Calculated properties

Task: estimate the rMGGAC result for MgCdHgTe₃ in Imm2, no. 44.
Answer: calculated minimum direct band gap 1.867 eV

Task: estimate the r2SCAN meta-GGA result for RbNaCdSnS₄ in I-4, no. 82.
Answer: calculated minimum direct band gap 2.428 eV

Q: What does GW (G₀W₀@r2SCAN) give for Ba₂ZrGeO₆ in Fm-3m, no. 225 (same cell size and shape as Ba₂ZrSnO₆)?
A: The calculated minimum direct band gap is 4.930 eV.

Task: estimate the HSE06 hybrid DFT result for NaTaAs₂ in I-42d, no. 122.
Answer: calculated minimum direct band gap 1.376 eV

Task: estimate the PBE0-1/3 result for rock salt MgSe in Fm-3m, no. 225 (uniaxial strain ∥ [111]: -1.5%).
Answer: calculated minimum direct band gap 4.741 eV
When unstrained MgSe (zincblende, F-43m) is measured, the band gap is 4.0 eV.

Q: What does HSE12 give for HRhO₂ in Pmn2₁, no. 31?
A: The calculated minimum direct band gap is 3.147 eV.

Q: What does HSE06 hybrid DFT give for 3R-CuInO₂ (shear strain of +1.2% between the [11-20] and [1-100] directions)?
A: The calculated minimum direct band gap is 2.641 eV, the strain energy is 0.350 meV/atom and the shear stress is 0.682 GPa.

Task: estimate the r2SCAN+D3(BJ) result for Rb2NbSeCl5 in I4mm.
Answer: calculated minimum direct band gap 1.778 eV

Task: estimate the TASK result for SrIn₂P₂ in R-3m, no. 166.
Answer: calculated minimum direct band gap 1.270 eV

Q: What does HSE06 hybrid DFT give for Ba₂CaWO₆ in C2/m, no. 12 (uniaxial strain ∥ [001]: +2%)?
A: The calculated minimum direct band gap is 4.345 eV.
In experiments on unstrained Ba2CaWO6 (I4/m), the band gap is 3.6 eV (powder, diffuse reflectance).

Q: What does evGW@r2SCAN give for fluorite CdF₂ in Fm-3m, no. 225?
A: The calculated minimum direct band gap is 7.713 eV.
Measurements on it find a smallest direct gap of 8.4 eV.

Task: estimate the HSE06 hybrid DFT result for Be₃N₂ in P6₃/mmc, no. 194.
Answer: calculated minimum direct band gap 6.192 eV
In the lab, Be3N2 (Ia-3) shows a band gap of 3.8 eV (film, ellipsometry).

Task: estimate the HSE06 hybrid DFT result for InGa2AlP4 in P-42m.
Answer: calculated minimum direct band gap 2.247 eV

Task: estimate the DSH result for spinel CdGa₂O₄ in Fd-3m, no. 227.
Answer: calculated minimum direct band gap 4.597 eV
In experiments on it, the band gap is 3.5 eV (powder, diffuse reflectance).

Task: estimate the RS-DDH result for Cs₃TlF₄ in R3m, no. 160.
Answer: calculated minimum direct band gap 7.527 eV

Task: estimate the HSE06+D3 result for SiGeCl4 in Pmn21 (+3% biaxial strain in the (100) plane).
Answer: calculated minimum direct band gap 2.995 eV, strain energy 1.340 meV/atom and average in-plane normal stress (+ tensile, − compressive) 0.292 GPa

Task: estimate the HSE06 hybrid DFT result for 2H-MoTe₂ in P6₃/mmc, no. 194 (biaxial ε∥ = -1%, (0001) plane).
Answer: calculated minimum direct band gap 1.517 eV
When unstrained MoTe2 (P63/mmc) is measured, the smallest direct gap is 1.03 eV (room-temperature photoluminescence).

Task: estimate the HSE06 hybrid DFT result for BeZn4S5 in I-4m2.
Answer: calculated minimum direct band gap 3.761 eV

Q: What does M08-HX give for otavite (CdCO₃) in R-3c, no. 167 (pressurized to 4.5 GPa)?
A: The calculated minimum direct band gap is 9.017 eV.

Task: estimate the HSE06 hybrid DFT result for InAlSb₂ in R3m, no. 160.
Answer: calculated minimum direct band gap 1.066 eV

Task: estimate the r2SCAN+D3(BJ) result for Cr₂S₃Se in P3m1, no. 156 (pressurized to 2 GPa).
Answer: calculated minimum direct band gap 0.576 eV

Task: estimate the B1WC result for ScNaTe2 in R3m.
Answer: calculated minimum direct band gap 2.155 eV

Task: estimate the r2SCAN meta-GGA result for MgS in Pmmn, no. 59 (same cell size and shape as MgSe).
Answer: calculated minimum direct band gap 3.463 eV

Q: What does HSE06 hybrid DFT give for Mg2Zn6S5Se3 in P3m1 (on the lattice of Cd2Zn6S5Se3)?
A: The calculated minimum direct band gap is 2.680 eV.

Q: What does PBEsol+D3(BJ) give for Be2Zn2STe3 in Pmm2?
A: The calculated minimum direct band gap is 1.618 eV.

Task: estimate the HSE06 hybrid DFT result for Sr2PbSnO6 in P21/c (at 8 GPa).
Answer: calculated minimum direct band gap 2.776 eV

Q: What does HISS give for CaGe₄O₉ in C2, no. 5?
A: The calculated minimum direct band gap is 6.498 eV.

Q: What does DD-r2SCANH give for MgLi₂SnTe₄ in I-4, no. 82 (pressurized to 3 GPa)?
A: The calculated minimum direct band gap is 2.673 eV.

Task: estimate the HSE06 hybrid DFT result for cubic Ca2Sn in Fm-3m (-2% uniaxial strain along [001]).
Answer: calculated minimum direct band gap 1.147 eV
In experiments on unstrained Ca2Sn (PbCl2 type, Pnma), the band gap is 0.9 eV.

Q: What does HSE06 hybrid DFT give for Cu₂HgGeSSe₃ in Cm, no. 8?
A: The calculated minimum direct band gap is 0.671 eV and the harmonic average of the effective mass of holes over crystal directions is 0.231 m₀.

Task: estimate the M05-2X result for Ca₄AsSbO in I4mm, no. 107.
Answer: calculated minimum direct band gap 4.562 eV

Task: estimate the HISS result for In₂GaTeSe₂ in P3m1, no. 156 (+1.6% uniaxial deformation along [11-20], cell otherwise fixed).
Answer: calculated minimum direct band gap 0.941 eV